{"formula": "HfIrCu", "sg": "Cmcm", "xc": "r2SCAN", "lattice constant a [Å]": 4.193, "lattice constant b [Å]": 9.088, "lattice constant c [Å]": 5.058, "density [g/cm³]": 14.96, "mean distance to the nearest neighbour [Å]": 2.615}
{"formula": "AgCuF6", "sg": "P312", "xc": "r2SCAN", "lattice constant a [Å]": 4.865, "density [g/cm³]": 4.926, "mean distance to the nearest neighbour [Å]": 1.904}
{"formula": "CdNbI4", "sg": "#12", "xc": "r2SCAN+D3(BJ)", "lattice constant a [Å]": 14.94, "lattice constant b [Å]": 3.890, "lattice constant c [Å]": 7.770, "density [g/cm³]": 5.862, "mean distance to the nearest neighbour [Å]": 2.857, "β of the conventional cell [°]": 116.6}
{"formula": "Cd5S2SeTe2", "sg": "Cm", "xc": "HSE06", "lattice constant a [Å]": 14.56, "lattice constant b [Å]": 4.393, "lattice constant c [Å]": 10.76, "density [g/cm³]": 5.341, "mean distance to the nearest neighbour [Å]": 2.623, "β of the conventional cell [°]": 119.8}
{"formula": "SnGe6Se3S2Te2", "sg": "Imm2", "case": "at 1 GPa", "xc": "r2SCAN", "lattice constant a [Å]": 3.937, "lattice constant b [Å]": 5.754, "lattice constant c [Å]": 29.80, "density [g/cm³]": 5.464, "mean distance to the nearest neighbour [Å]": 2.635, "shortest distance from S to its first shell of neighbours [Å]": 2.508}
{"formula": "TiWSSe3", "sg": "#12", "case": "at 2 GPa", "xc": "r2SCAN+D3(BJ)", "lattice constant a [Å]": 25.47, "lattice constant b [Å]": 3.295, "lattice constant c [Å]": 5.794, "density [g/cm³]": 7.007, "mean distance to the nearest neighbour [Å]": 2.476, "shortest distance from S to its first shell of neighbours [Å]": 2.409}
{"formula": "Si3Ge5O16", "sg": "#1", "case": "at 1.5 GPa", "xc": "r2SCAN", "lattice constant a [Å]": 7.219, "lattice constant b [Å]": 7.281, "lattice constant c [Å]": 7.363, "density [g/cm³]": 3.944, "mean distance to the nearest neighbour [Å]": 1.659, "shortest distance from Si to its first shell of neighbours [Å]": 1.603}
{"formula": "Co3Ni2Cu2", "sg": "R3m", "case": "at 3 GPa", "xc": "r2SCAN", "lattice constant a [Å]": 2.464, "lattice constant c [Å]": 42.87, "density [g/cm³]": 9.312, "mean distance to the nearest neighbour [Å]": 2.448, "shortest distance from Cu to its first shell of neighbours [Å]": 2.464, "longest distance from Cu to its first shell of neighbours [Å]": 2.542}
{"formula": "AlB2-type CrB2", "sg": "#191", "xc": "PBEsol", "lattice constant a [Å]": 2.959, "density [g/cm³]": 5.523, "mean distance to the nearest neighbour [Å]": 1.888, "expt.": "a = 2.969, c = 3.066 Å (θ, AlB2 type), density = 5.2 g/cm³ (theoretical density)"}
{"formula": "CoUSr2O6", "sg": "#225", "xc": "PBEsol", "lattice constant a [Å]": 8.130, "density [g/cm³]": 7.023, "mean distance to the nearest neighbour [Å]": 2.179}
{"formula": "C6H4BCl3N2Se", "sg": "C2/m", "case": "at 6 GPa", "xc": "r2SCAN+D3(BJ)", "lattice constant a [Å]": 14.44, "lattice constant b [Å]": 6.367, "lattice constant c [Å]": 9.476, "density [g/cm³]": 2.587, "mean distance to the nearest neighbour [Å]": 1.337, "shortest distance from C to its first shell of neighbours [Å]": 1.071, "expt.": "C6H4BCl3N2Se (C2/m): a = 15.302, b = 7.259, c = 10.037 Å (single crystal, single-crystal X-ray diffraction, on the paper's own axes)"}
{"formula": "Al5InAs5Sb", "sg": "#8", "xc": "HSE06", "lattice constant a [Å]": 13.67, "lattice constant b [Å]": 4.117, "lattice constant c [Å]": 11.66, "density [g/cm³]": 4.175, "mean distance to the nearest neighbour [Å]": 2.484, "β of the conventional cell [°]": 115.3}
{"formula": "C6H16I2N2Pd", "sg": "#15", "case": "at 1 GPa", "xc": "r2SCAN+rVV10", "lattice constant a [Å]": 7.725, "lattice constant b [Å]": 14.48, "lattice constant c [Å]": 10.12, "density [g/cm³]": 2.927, "mean distance to the nearest neighbour [Å]": 1.270, "shortest distance from Pd to its first shell of neighbours [Å]": 2.125, "expt.": "C6H16I2N2Pd (C2/c): a = 7.927, b = 14.691, c = 10.531 Å (single crystal, 100 K, single-crystal X-ray diffraction, on the paper's own axes)"}
{"formula": "D03-ordered AlFe3", "case": "-2% biaxial strain in the (111) plane", "xc": "PBEsol", "lattice constant a [Å]": 5.603, "density [g/cm³]": 7.348, "mean distance to the nearest neighbour [Å]": 2.409, "shortest distance from Al to its first shell of neighbours [Å]": 2.413, "longest distance from Al to its first shell of neighbours [Å]": 2.466, "strain normal to the (111) plane [%]": 0.880, "expt.": "AlFe3 (DO3, Fm-3m): density = 6.72 g/cm³ (listed for Cr-containing AlFe3 (about 5% Cr, minor Mo, Nb, Zr, B)); unstrained AlFe3 (cF16, Fm-3m): a = 5.79 Å"}
{"formula": "CaBaSb", "sg": "#129", "xc": "PBEsol", "lattice constant a [Å]": 4.926, "lattice constant c [Å]": 8.822, "density [g/cm³]": 4.641, "mean distance to the nearest neighbour [Å]": 3.327}
{"formula": "MnPtCu2", "sg": "P4/mmm", "case": "at 10 GPa", "xc": "PBEsol", "lattice constant a [Å]": 3.678, "lattice constant c [Å]": 3.638, "density [g/cm³]": 12.72, "mean distance to the nearest neighbour [Å]": 2.587, "shortest distance from Mn to its first shell of neighbours [Å]": 2.587, "longest distance from Mn to its first shell of neighbours [Å]": 2.601}